DFT results

Na5LiO6 (space group R32) by RPA@r²SCAN (remark: doubtful: the cell and its end members may not have kept one structure) → energy of mixing from LiO and NaO in the P-6m2 structure 63.17 meV/atom
stannite Cu2HgGeTe4 (space group I-42m), on the lattice of Cu2HgSnTe4 by r2SCAN → lowest optical phonon at the zone centre (negative if imaginary) 38.55 cm⁻¹
AlGaV2O8 (space group Cm) by WC → volume 11.1 Å³/atom
Al4TeSe2S (space group Pm, monoclinic) by MACE-MPA-0+D3(BJ) (machine-learned potential) → bulk modulus 24 GPa
Ti4ZnInN2 (space group P-6m2, hexagonal) by PBEsol → lowest optical phonon at the zone centre (negative if imaginary) 78.65 cm⁻¹, resistivity from phonons at 300 K (in the basal plane) 59.14 μΩ cm, resistivity from phonons at 300 K (along c) 121.0 μΩ cm, electron-phonon coupling constant λ 0.578, electrons' mean free path at 300 K 4.389 nm
VNbCN (space group I41md, tetragonal) by HSE06 → density of states within about 0.2 eV of the Fermi level 0.460 states/eV per atom
β-As2Te3 (space group R-3m) by HISS → calculated band gap 0.59 eV; vs experimental value: As2Te3 (C2/m): band gap 1.0 eV (298 K)
CaPdPtGa2 (space group I-4m2, tetragonal) by PET-OMat-S (machine-learned potential) (remark: without LO-TO splitting) → highest zone-center phonon frequency 223 cm-1
PbGe (space group P3m1, trigonal) by LDA → density of states within about 0.2 eV of the Fermi level 0.422 states/eV per atom
Mg3BN3 (space group P4/mmm), +1.5% biaxial strain in the (001) plane by vdW-DF-cx → volume 11.0 Å³/atom; vs experimental value: unstrained Mg3BN3 (P63/mmc): volume 12.46 Å³/atom (diffraction)
YScCu2Ga2 (space group P-3m1, trigonal) by PBEsol → formation energy -0.56 eV/atom
Nb2ZnGa5 (space group Cmmm, orthorhombic) by r2SCAN → formation energy -0.32 eV/atom
Ti3NbC2N2 (space group Pmm2, orthorhombic) by r2SCAN → density 5.692 g/cm³, mean distance to the nearest neighbour 2.189 Å, lattice constant a 2.743 Å, lattice constant b 2.975 Å, lattice constant c 10.31 Å, mean distance from the Ti site to its 6 nearest neighbours 2.192 Å
Ti2MoNi (space group Fm-3m, cubic), at the lattice parameters of Ti2MoAl by LDA → net magnetic moment 0.00 μB/atom
BaCoNiAs2 (space group I-4m2) by SevenNet-0 (machine-learned potential) → shear modulus (Hill average) 20.69 GPa, Young's modulus (Hill average) 56.43 GPa, elastic constant C11 111.9 GPa, elastic constant C12 43.89 GPa, elastic constant C13 60.28 GPa, elastic constant C33 74.64 GPa
ordered PdIn0.5Al0.5 (space group P4/mmm, tetragonal) by mBEEF (remark: doubtful) → mean Fermi velocity 9.130 10⁵ m/s
Cu4Zr2Se3S3 (space group Cm, monoclinic), -4.5% equibiaxial strain in (001), other strain components zero by HSE06 → calculated band gap 0.92 eV
W2Ru3PtNi2 (space group Fmmm) by r²SCAN-L (remark: doubtful: it includes the strain energy of another functional's geometry) → energy of mixing from WRu2Ni and WPt2Ni in the P4/mmm structure -22.77 meV/atom
ordered AlP0.75As0.25 (space group P-4m2, tetragonal) by WC → calculated band gap 1.27 eV
IrCu7 (space group Fm-3m) by vdW-DF-cx → density of states within about 0.2 eV of the Fermi level 0.454 states/eV per atom
ordered Si0.625Ge0.375 (space group P-43m, cubic) by GFN1-xTB (tight binding) → volume 22.8 Å³/atom
ordered Mo0.5W0.5S3 (space group C2/m, monoclinic) by PBEsol → density of states within about 0.4 eV of the Fermi level 0.570 states/eV per atom, shear modulus (Hill average) 50.20 GPa, Young's modulus (Hill average) 125.9 GPa, highest zone-centre vibration of the computed cell 479.4 cm⁻¹, Poisson's ratio (Hill average) 0.254, longitudinal speed of sound in a polycrystal 5.385 km/s
Ba4P2ClBr (space group P2/m, monoclinic) by PET-OMAD-S+D3(BJ) (machine-learned potential) → shear modulus (Hill average) 17.53 GPa, Young's modulus (Hill average) 44.54 GPa, Poisson's ratio (Hill average) 0.270, longitudinal speed of sound in a polycrystal 3.518 km/s, transverse speed of sound in a polycrystal 1.974 km/s, elastic Debye temperature 202.8 K
BaPdZnIn (space group R3m, rhombohedral) by HSE06 → calculated band gap 0.00 eV